Computed values

r2SCAN run on Y3Au2Ge4 (space group C2/m, monoclinic), (010) slab, 8.7 Å slab finished: theoretical electronic band gap = 0.00 eV
PBEsol run on Ti2Pt2InBi (space group I-42d, tetragonal), (110) slab, 8.8 Å slab finished: theoretical electronic band gap = 0.00 eV
HSE06 run on BaFeP (space group P4/nmm, tetragonal) finished: theoretical electronic band gap = 0.00 eV
PBEsol run on FeCoZn, thin film exposing the (110) face, ≈10 Å thick, Co → Rh substitution at the outermost Co sites finished: theoretical electronic band gap = 0.00 eV
DD-r2SCANH run on ordered Cs0.75K0.25NaSe0.5Te0.5 (space group I4mm, tetragonal) finished: theoretical electronic band gap = 3.80 eV
MS1 run on Ba2AuP (space group Fm-3m, cubic) finished: theoretical electronic band gap = 0.86 eV
HSE12 run on CsBeCl3 (space group C2/m, monoclinic), (110) slab, 14.0 Å slab finished: theoretical electronic band gap = 6.87 eV
HSE06 run on Fr3CuAg2Sb2 (space group C2/m, monoclinic) finished: theoretical electronic band gap = 1.72 eV
HSEsol run on SrCoSi (space group P4/nmm), (100) surface, 7.7 Å film finished: theoretical electronic band gap = 0.00 eV
WC run on In2Ti2O7 (space group C2/m, monoclinic), (110) slab, 10.4 Å slab finished: theoretical electronic band gap = 2.84 eV
HSE06 run on rutile MgF2 (space group P42/mnm) finished: theoretical electronic band gap = 9.39 eV [observed: band gap = 12.4 eV (reflectance)]
HSE06+D3(BJ) run on Ga6Se5S (space group Cm, monoclinic), atomically thin sheet, 1-layer finished: theoretical electronic band gap = 3.02 eV
mBEEF run on Ba2SrS3, thin film exposing the (100) face, ≈11-Å-thick layer, film plane {110} in the underlying cubic frame, outermost Ba exchanged for Ra finished: theoretical electronic band gap = 2.28 eV
HSE06 run on indium(III) telluride (space group R-3c, rhombohedral), (0001) slab, 10.0 Å slab finished: theoretical electronic band gap = 0.66 eV [observed: bulk In2Te3 (F-43m): band gap = 1.03 eV (polycrystal, spectroscopic ellipsometry)]
HSE06 run on BaGe7As10P2 (space group P-1, triclinic) finished: theoretical electronic band gap = 1.24 eV
HISS run on La4CoBi2 (space group I4/mmm), (100) surface, 5.0 Å film finished: theoretical electronic band gap = 0.00 eV
HSEsol run on NiAuSnSb, thin film exposing the (11-20) face, approximately 10 Å thick, indexed in the unit cell of the ordered structure finished: theoretical electronic band gap = 0.00 eV
r2SCAN run on MgAg2Cu (space group I4/mmm, tetragonal), (100) slab, 8.0 Å slab finished: theoretical electronic band gap = 0.00 eV
HSE06 run on bismuth oxyselenide (space group I4/mmm, tetragonal) finished: theoretical electronic band gap = 1.14 eV
MGGAC run on ZrCoSi3 (space group Cmmm, orthorhombic), (100) slab, 7.6 Å slab finished: theoretical electronic band gap = 0.00 eV
r2SCAN run on Sr2YCu3O6, thin film exposing the (101) face, about 11 Å thick, orientation given in the ordered crystal's axes, with zinc in place of the outermost copper finished: theoretical electronic band gap = 0.00 eV
HSE12s run on Cu2InSe2S (space group Cc, monoclinic), (010) slab, 17.6 Å slab finished: theoretical electronic band gap = 0.00 eV
HSE06 run on Ta2MnFe (space group P4/mmm, tetragonal) finished: theoretical electronic band gap = 0.00 eV
PBEsol+DMFT run on Li2MnBr2Cl2 (space group Pmm2) finished: theoretical electronic band gap = 5.09 eV